Calculated properties

V4AgTe8 in I-4m2, Se_Te (4-fold site), site fraction 1/16
functional: PBEsol
a: 7.652 Å
c: 10.86 Å
mean distance between the dopant and its 4 nearest neighbours: 2.606 Å
volume change per atom: -1.516 %

YRhBC in P4/nmm, N_C, site fraction 1/8
functional: r²SCAN
a: 3.695 Å
c: 7.710 Å
average nearest-neighbor distance at the doped site: 1.433 Å
volume change per atom: -0.547 %

In3Ga2P2As3 in Imm2, Sn substituting for Ga (next to 4 As), 1 in 6
functional: r²SCAN
a: 4.171 Å
length of lattice vector b: 4.169 Å
c: 29.52 Å
mean distance between the dopant and its 4 nearest neighbours: 2.667 Å
volume change per atom: 2.542 %

Ag6Al5 in Cm, Ge_Al (next to 4 Ag and 8 Al), site fraction 1/15
functional: r²SCAN
a: 14.77 Å
length of lattice vector b: 2.950 Å
c: 8.364 Å
mean distance between the dopant and its 12 nearest neighbours: 2.870 Å
volume change per atom: 0.420 %

ZrSnS3Se in Pmn2_1, In_Sn, site fraction 1/4
functional: r2SCAN+D3(BJ)
a: 3.673 Å
length of lattice vector b: 6.559 Å
c: 11.91 Å
mean distance between the dopant and its 6 nearest neighbours: 2.660 Å
volume change per atom: -0.623 %

Al2SiO5 in Pnnm, In_Si, site fraction 1/4
functional: HSE06
a: 7.821 Å
length of lattice vector b: 8.210 Å
c: 5.648 Å
mean distance between the dopant and its 4 nearest neighbours: 1.984 Å
volume change per atom: 6.071 %

MgBiO3 in R-3
functional: HSE06
a: 5.554 Å
c: 14.96 Å
density: 7.013 g/cc
mean nearest-neighbour (NN) spacing: 2.072 Å
smallest interatomic separation: 2.034 Å

Ba2ZrGeO6 in Fm-3m, Al_Ge, site fraction 1/4
functional: r²SCAN
a: 8.095 Å
mean distance between the dopant and its 6 nearest neighbours: 1.961 Å
volume change per atom: 0.273 %

ordered In0.2Ga0.8As0.8Sb0.2 in Cm
functional: r²SCAN
a: 13.72 Å
length of lattice vector b: 4.134 Å
c: 10.14 Å

Sc2Zn2Sn in C2/m
functional: r²SCAN
a: 4.285 Å
length of lattice vector b: 13.52 Å
c: 3.312 Å
density: 5.876 g/cc
mean nearest-neighbour (NN) spacing: 2.686 Å
mean Sn–neighbor distance (2 nearest neighbors): 2.759 Å

HfCrPt6 in P4/mmm
functional: r²SCAN
a: 3.957 Å
c: 7.923 Å

TaMo2CrN2 in P4mm
functional: r²SCAN
a: 3.061 Å
c: 7.612 Å

Ti6CN2O3 in C2/m
functional: r²SCAN
a: 13.22 Å
length of lattice vector b: 3.014 Å
c: 6.069 Å
density: 5.308 g/cc
mean nearest-neighbour (NN) spacing: 2.099 Å
conventional unit-cell parameter β: 103.9 °

Sr4CaAl9 in R-3m, Ga substituting for Al (site 1 of 3), 11.1% Ga
functional: r²SCAN
a: 5.789 Å
c: 35.67 Å
mean distance between the dopant and its 6 nearest neighbours: 2.916 Å
volume change per atom: -0.738 %

HfCu4Zn in F-43m
functional: r²SCAN
a: 6.847 Å

Sc2Rh5B2Ge in P4/mbm, As substituting for Ge, 1 in 4
functional: r²SCAN
a: 9.129 Å
c: 3.160 Å
mean distance between the dopant and its 8 nearest neighbours: 2.606 Å
volume change per atom: 0.189 %

ScZr4TiSi4 in P4/m, Ga substituting for Si, 1 in 16
functional: r²SCAN
a: 6.986 Å
c: 3.753 Å
mean distance between the dopant and its 9 nearest neighbours: 2.775 Å
volume change per atom: 0.374 %

LiIrBi2O6 in R3, Ge substituting for Bi (site 2 of 2), 1 in 6
functional: r²SCAN
a: 5.517 Å
c: 13.97 Å
mean distance between the dopant and its 6 nearest neighbours: 1.977 Å
volume change per atom: -2.755 %

In3BN4 in P-43m, Si_B, site fraction 1/8
functional: r²SCAN
a: 4.661 Å
mean distance between the dopant and its 4 nearest neighbours: 1.772 Å
volume change per atom: 1.294 %

θ-Al2Cu in I4/mcm, Na substituting for Al, 25% Na
functional: r²SCAN
a: 6.114 Å
c: 5.085 Å
mean distance between the dopant and its 15 nearest neighbours: 3.036 Å
volume change per atom: 9.729 %

RbMg4Bi3 in P4/mmm, Cs_Rb, site fraction 1/4
functional: r²SCAN
a: 4.816 Å
c: 11.44 Å
mean distance between the dopant and its 20 nearest neighbours: 4.417 Å
volume change per atom: 0.810 %

WPt in Pmma
functional: r²SCAN
a: 4.492 Å
length of lattice vector b: 2.742 Å
c: 4.973 Å
density: 20.55 g/cc
mean nearest-neighbour (NN) spacing: 2.742 Å
mean W–neighbor distance (12 nearest neighbors): 2.788 Å

CaRhGe2 in C2/m, Cu_Rh, site fraction 1/8
functional: r²SCAN
a: 16.39 Å
length of lattice vector b: 8.865 Å
c: 4.392 Å
mean distance between the dopant and its 5 nearest neighbours: 2.525 Å
volume change per atom: -0.210 %

TiO2-II in Pbcn, Pb substituting for Ti, 1 in 8
functional: r²SCAN
a: 4.600 Å
length of lattice vector b: 5.590 Å
c: 4.961 Å
mean distance between the dopant and its 6 nearest neighbours: 2.140 Å
volume change per atom: 4.017 %

Ti3Nb2C4 in C2/m
functional: r²SCAN
a: 10.22 Å
length of lattice vector b: 3.110 Å
c: 7.551 Å

Co3Ni5 in Cmmm, Pt_Ni (site 3 of 3), site fraction 1/20
functional: r²SCAN
a: 6.922 Å
length of lattice vector b: 7.176 Å
c: 3.481 Å
mean distance between the dopant and its 12 nearest neighbours: 2.537 Å
volume change per atom: 1.777 %

PdNiGa in P4/nmm, Al_Ga, site fraction 1/8
functional: r²SCAN
a: 3.528 Å
c: 6.428 Å
mean distance between the dopant and its 9 nearest neighbours: 2.478 Å
volume change per atom: -0.179 %

hexagonal Fe3Ge
functional: r²SCAN
a: 5.170 Å
c: 4.229 Å
measured: a = 5.175, c = 4.226 Å

GaAl2BAs4 in Pmm2, Ge_Ga, site fraction 1/4
functional: r²SCAN
a: 3.824 Å
length of lattice vector b: 7.806 Å
c: 5.503 Å
mean distance between the dopant and its 4 nearest neighbours: 2.524 Å
volume change per atom: 0.709 %

SrIrIn4 in Pmma, Zn_In (next to 2 Ir), site fraction 1/16
functional: r²SCAN
a: 8.631 Å
length of lattice vector b: 4.323 Å
c: 7.696 Å
mean distance between the dopant and its 2 nearest neighbours: 2.520 Å
volume change per atom: -1.477 %

ordered AlP0.8As0.2 in Cm
functional: r²SCAN
a: 12.94 Å
length of lattice vector b: 3.902 Å
c: 9.556 Å

PtSbSe in Pmn2_1
functional: r²SCAN
a: 4.077 Å
length of lattice vector b: 5.236 Å
c: 6.358 Å
density: 9.684 g/cc
mean nearest-neighbour (NN) spacing: 2.620 Å
smallest interatomic separation: 2.614 Å